BaNCTeCl (P21/m), -1.2% biaxial strain in the (100) plane by mBJ (remark: doubtful) => hole mass (harmonic mean over directions) 1.889 m_e
MgZr4O8 (R-3m) by r2SCAN => density of states within about 0.4 eV of the Fermi level 0.262 states/eV per atom
rhombohedral CdCl2 (R-3m, #166) by PET-MAD-S 1.6+D3(BJ) (machine-learned potential) => volume 24.7 Å³/atom; vs expt.: volume 24.94 Å³/atom (diffraction)
trigonal Al3PAs2 (P3m1, #156), biaxially strained by +1.5% in the (11-20) plane by PBE => lattice constant a 4.036 Å, lattice constant c 19.88 Å, density 3.136 g/cm³, mean distance to the nearest neighbour 2.445 Å, shortest distance from P to its first shell of neighbours 2.411 Å, longest distance from P to its first shell of neighbours 2.455 Å
tetragonal ordered GaP0.5As0.5 (P-4m2, #115), +1% (100) biaxial strain, out-of-plane dimension fixed by MACE-MPA-0 (machine-learned potential) => energy relative to the unstrained cell 2.354 meV/atom, mean in-plane stress, positive in tension 1.661 GPa
monoclinic Li2CO3 (C2/m, #12) by SevenNet-l3i5+D3(BJ) (machine-learned potential) => volume 8.5 Å³/atom; vs expt.: Li2CO3 (C2/c): volume 9.88 Å³/atom (diffraction)
tetragonal AlTaO4 (I-4m2, #119) by PBE => energy of formation -2.91 eV/atom
CdGeN2 (R3m), at 12 GPa by PBEsol => volume 12.4 Å³/atom
wurtzite SiC, -2.25% axial strain along [11-20] at fixed cross-section by PBEsol => mean distance to the nearest neighbour 1.864 Å, shortest distance from C to its first shell of neighbours 1.864 Å, longest distance from C to its first shell of neighbours 1.891 Å
wurtzite CdO (P6_3mc, #186) by PBE => volume 17.1 Å³/atom; vs expt.: CdO (Fm-3m): volume 12.95 Å³/atom (diffraction)
tetragonal Ba2ZrNbO6 (P4/mmm, #123) by PBE => volume 14.6 Å³/atom
Fe6Co5Ni (Pmmm), +3% shear strain between [010] and [100] by PBEsol => mean distance to the nearest neighbour 2.396 Å, shortest distance from Co to its first shell of neighbours 2.391 Å, longest distance from Co to its first shell of neighbours 2.454 Å